DFT results

At the GW (G0W0 from PBE) level, trigonal lithium aluminum disulfide (P3m1) ((0001)-plane biaxial strain: +3%, cell clamped out of plane) shows a computed band gap of 3.02 eV.

At the LDA level, orthorhombic Pt3Pd3Si2 (Pmmm) shows an energy of formation of -0.47 eV per atom.

Experiment gives InGaS3 (P61) a band gap of 2.73 eV (imaging spectroscopic ellipsometry). According to HSE06@PBE, InGaS3 (R3c) (remark: doubtful: the step to a band edge, which was taken from another method's bands, may not hold here) has a computed band gap of 0.94 eV.

According to PBE, an isolated sheet of nickel monoxide has a net moment of 0.57 μB per atom.